* C$_{2}$Hf$_{3}$Pt (space group No. 12): DFT (r2SCAN) density 14.22 g/cm³, cohesive energy 7.72 eV/atom, states at Fermi level 0.303 per eV per atom
* Ni$_{9}$Sn (space group No. 123), double counting: fixed, bands: r2scan, kelvin: 600: r2SCAN+DMFT at 600 K with a fixed double counting magnetic ions' share of the states at the poorer edge of the gap by DMFT, taken as 0 if there is no gap or a wide band sets it 0.00 %
* CaO$_{5}$V$_{2}$ (space group No. 59): r2SCAN+U bulk modulus 80 GPa
* MnTi (space group No. 221): DFT (r2SCAN) bulk modulus 85 GPa
* CoO$_{2}$Rb (space group No. 33): DFT (r2SCAN) volume 16.4 Å³/atom
* Fe$_{4}$S$_{3}$ (space group No. 2): r2SCAN+rVV10 density 4.27 g/cm³, energy above competing phases 102 meV/atom, cohesive energy 4.49 eV/atom
* nickel tungstate (space group No. 7): r2SCAN+U+rVV10 volume 10.9 Å³/atom; vs experimental value: NiWO4 (P2/c): volume 10.65 Å³/atom (diffraction)
* GeLa$_{2}$S (space group No. 123): r2SCAN+rVV10 bulk modulus 70 GPa